{"formula": "GeO2", "sg": "C2/m", "case": "(100) surface, 13.7 Å film", "xc": "SCAN+rVV10", "EA [eV]": 5.90}
{"formula": "V2Pt3Se5Te5", "sg": "P1, no. 1", "case": "neutral Te self-interstitial, 30-atom cell", "xc": "r2SCAN+D3(BJ)", "D(E) averaged from about 0.4 eV below to about 0.4 eV above EF [states/eV per atom]": 0.314, "spin polarization ratio near the Fermi energy [%]": 27.04, "total magnetization of the cell [μB]": 4.783, "largest local magnetic moment (spin contribution) [μB]": 1.433}
{"formula": "NiAuSn4", "sg": "P2_1/c, no. 14", "case": "(0 0 1) surface plane, 6.6 Å film", "xc": "HSE", "remark": "doubtful: it includes the strain energy of another functional's geometry", "surface energy per unit area [J/m^2]": 0.37}
{"formula": "scandium monotelluride", "sg": "P4/nmm, no. 129", "xc": "r²SCAN", "volume per atom [A^3/atom]": 25.6, "experiment": "ScTe (P63/mmc): volume 24.71 Å³/atom (293 K, diffraction)"}
{"formula": "copper germanium selenide", "sg": "Cmc2_1, no. 36", "xc": "AM05", "remark": "doubtful: it includes the strain energy of another functional's geometry", "formation energy [eV/atom]": -0.20, "experiment": "Cu2GeSe3 (Cc): formation enthalpy -173.9 kJ/mol, or -0.3004 eV/atom (powder, 298 K, EMF with a solid Cu+ electrolyte)"}
{"formula": "La2AsSe", "sg": "C2/c, no. 15", "xc": "PET-OMAD-S (machine-learned potential)", "volume per atom [A^3/atom]": 28.2}
{"formula": "Sc2ZrZn", "case": "(110) surface slab, about 9 Å thick (on the ordered crystal's own axes), with Y for the outermost Sc", "xc": "DFT-LDA", "WF [eV]": 3.63}
{"formula": "Hf2ZrNbS8", "sg": "P3m1, no. 156", "case": "P replacing S (site 1 of 8), 1 in 24", "xc": "r²SCAN", "D(E) averaged from about 0.4 eV below to about 0.4 eV above EF [states/eV per atom]": 0.281}
{"formula": "Ti5Ru4Pd", "sg": "P4/mmm, no. 123", "case": "neutral missing Pd atom, 40-atom cell", "xc": "r²SCAN", "remark": "doubtful: the result may have an error that comes from the set-up or the analysis", "average outward breathing displacement of the defect's nearest neighbours [angstrom]": -0.049}
{"formula": "CoNi3Cu3", "sg": "R3m, no. 160", "xc": "r²SCAN", "volume per atom [A^3/atom]": 10.9}
{"formula": "Al2InGaN4", "sg": "Cm", "xc": "GGA-PBEsol", "remark": "doubtful: it relaxed to a cell whose proportions differ from the given one's by over 8%", "volume per atom [A^3/atom]": 11.9}
{"formula": "Li2TlAsSe2S2", "sg": "Fmm2", "xc": "r²SCAN", "bulk modulus [GPa]": 28}
{"formula": "MgIr2O6", "sg": "P4_2/mnm, no. 136", "case": "(0 0 1) surface plane, 18.5 Å film", "xc": "r²SCAN", "D(E) averaged from about 0.2 eV below to about 0.2 eV above EF [states/eV per atom]": 0.526}
{"formula": "PdNiGe", "sg": "P-62m, no. 189", "xc": "r²SCAN", "formation energy [eV/atom]": -0.40}
{"formula": "MgLa3Al2", "sg": "P4/mmm, no. 123", "case": "(1 1 0) surface plane, 10.6 Å film", "xc": "HSE", "remark": "doubtful: it includes the strain energy of another functional's geometry", "surface energy per unit area [J/m^2]": 0.88}
{"formula": "Mg4In3Ga2", "sg": "C2/m, no. 12", "case": "neutral missing In atom (next to 3 Ga, 2 In and 7 Mg), 36-atom cell, from the pure elements", "xc": "HSE", "remark": "doubtful: it includes the strain energy of another functional's geometry", "energy of formation [eV]": 0.71}